InAlAsSb (P-4m2) was studied in r2SCAN, where its length of lattice vector a equals 4.329 Å and its unit cell dimension c equals 12.27 Å.
Within PBEsol, CoIn4 (R-3m) is found to have a N(E) within ~0.4 eV of EF of 0.474 states/eV per atom.
An As_Se center (next to 1 Cr, 3 Na and 2 Sc) in Na2ScCrSe4 (P2/m) (1/16 substitution) was studied in PBEsol, where its net magnetic moment of the simulation cell (spin only) equals 11 Bohr magnetons and its maximum site-projected spin moment equals 2.904 Bohr magnetons.
Within r²SCAN+SOC, In substituting for Ge (next to 1 Ge, 4 Si, 1 V and 4 W) in VW2Ge3Si3 (I4mm) (1 in 12) is found to have a N(E) within ~0.4 eV of EF of 0.286 states/eV per atom.
Measurements on CdSnAs2 (chalcopyrite, I-42d) find a band gap of 0.26 eV (0 K). cadmium tin diarsenide (CdSnAs2) (P-4m2) was studied in r2SCAN, where its calculated bandgap energy equals 0.00 eV.
A Sn_Bi center in Pd9Al2Bi (P4/mmm) (1/4 substitution) was studied in HSE06, where its substitutional energy equals -1.42 eV.
Within PBEsol, Cd3HgS4 (Amm2) is found to have a bulk modulus B of 61 GPa.
CaBi (P4/mmm) was studied in r²SCAN+D3(BJ), where its average volume per atom equals 29.9 Å³ per atom.
A Co_Mo center in gamma-molybdenum monocarbide (P-6m2) (1/18 substitution) was studied in LDA (remark: doubtful: it includes the strain energy of another functional's geometry), where its substitutional energy equals 2.40 eV.
LaInZnTeSe2 (Pm) was studied in r2SCAN, where its bulk modulus B equals 21 GPa.
Within PBEsol, the Li5ReN4 (010) surface (Pmmn) (slab thickness = 6.7 Å) is found to have a surface energy of 0.98 J m⁻².
CsBiSTe (R3m) was studied in HSE06, where its calculated widest band gap in the vicinity of the Fermi level equals 1.872 eV and its calculated occupied-unoccupied gap equals 1.872 eV.
A Mn_V center in CaVB4 (P6/mmm) (1/4 substitution) was studied in r2SCAN, where its substitutional energy equals 2.26 eV.
Within r2SCAN, the Ti2PtSi2 (100) surface (P4/mbm) (slab thickness = 15.4 Å) is found to have a work function Φ of 3.94 eV.
A neutral Cd_La center in La3CdAlS7 (P63) (simulation box of 24 atoms) was studied in r²SCAN+SOC, where its calculated widest band gap in the vicinity of the Fermi level equals 2.563 eV and its calculated occupied-unoccupied gap equals 0.000 eV.
Within HSE06, LiAg2PSe4 (I-42m) is found to have a calculated bandgap energy of 1.89 eV.
ScCo6Ge6 (P6/mmm) was studied in r²SCAN+rVV10, where its N(E) within ~0.4 eV of EF equals 0.551 states/eV per atom.
Within PET-OMat-S+D3(BJ) (machine-learned potential), MgZnTe2 (Pna21) is found to have an average volume per atom of 30.6 Å³ per atom.
An Ag_Zr center in zirconium trisulphide (ZrS3) (P21/m) (doped with 12.5% silver) was studied in rVV10, where its net magnetic moment of the simulation cell (spin only) equals 0.954 Bohr magnetons and its maximum site-projected spin moment equals 0.150 Bohr magnetons.
A C_B center (next to 4 As) in B4PAs2Sb (R3m) (1/16 substitution) was studied in PBEsol, where its substitutional energy equals 2.69 eV.
Cd substituting for Si in fluorite-type CoSi2 (Fm-3m) (25% Cd) was studied in r2SCAN, where its length of lattice vector a equals 5.546 Å, its mean dopant-site bond length (CN = 4) equals 2.518 Å and its atomic volume change ΔΩ/Ω0 equals 13.56 %.
Measurements on CaMn2Bi2 (P-3m1) find an ordered moment of 3.85 μB (trigonal CaAl2Si2-type, for Mn, neutron diffraction). CaMn2Bi2 (P-3m1) was studied in LC-ωPBE, where its calculated widest band gap in the vicinity of the Fermi level equals 4.769 eV, its calculated occupied-unoccupied gap equals 4.769 eV and its maximum site-projected spin moment equals 4.638 Bohr magnetons.
Experiment gives CuTaO3 (R-3c) a band gap of 2.23 eV (powder, diffuse reflectance). CuTaO3 (C2/m) was studied in PBEsol0+SOC, where its calculated widest band gap in the vicinity of the Fermi level equals 3.638 eV and its calculated occupied-unoccupied gap equals 3.638 eV.
In experiments on undoped ZrO2 (tetragonal, P42/nmc), the band gap is 5.8 eV. A Mo_Zr center in zirconium(IV) oxide (ZrO2) (P42/nmc) (1/8 substitution) was studied in r2SCAN, where its calculated widest band gap in the vicinity of the Fermi level equals 2.142 eV and its calculated occupied-unoccupied gap equals 2.142 eV.
Within PBEsol, the EuHg (110) surface (Pm-3m) (slab thickness = 5.4 Å) (remark: doubtful) is found to have a N(E) within ~0.2 eV of EF of 1.234 states/eV per atom.
Within r²SCAN+SOC, a neutral Au_In center (site 1 of 2) in Au15AgIn4 (P4/mmm) (40-atom supercell, referenced to the pure elements) (remark: doubtful: it includes the strain energy of another functional's geometry) is found to have a defect formation energy of 0.44 eV.
Within HSE06, a (100) film of BaTiNiAs2 (about 12 Å thick, with Zr for the outermost Ti) (remark: doubtful) is found to have a calculated minimum direct band gap of 0.557 eV.
Within PET-MAD-S 1.6 (machine-learned potential), BeZnS2 (Cm) is found to have an average volume per atom of 17.0 Å³ per atom.
Within LDA, the (010) surface plane of cadmium metastannate (CdSnO3) (P21/m) (slab thickness = 8.1 Å) is found to have an ionisation energy of 5.88 eV.
A neutral Na_Pb center (site 1 of 2) in KNaPb2Br6 (R3) (30-atom supercell, referenced to the pure elements) was studied in HSE06 (remark: doubtful: it includes the strain energy of another functional's geometry), where its defect formation energy equals 0.41 eV.
the Pd2AgSb (110) surface (Fm-3m) (slab thickness = 4.6 Å) was studied in r2SCAN, where its N(E) within ~0.2 eV of EF equals 0.452 states/eV per atom.
Within r2SCAN, the (0001) surface of Ir3Rh (P63/mmc) (4.4 Å film) is found to have an average nearest-neighbor distance of 2.636 Å, a height difference between the highest and lowest nuclei in the film of 2.232 Å and a min. internuclear distance of 2.624 Å.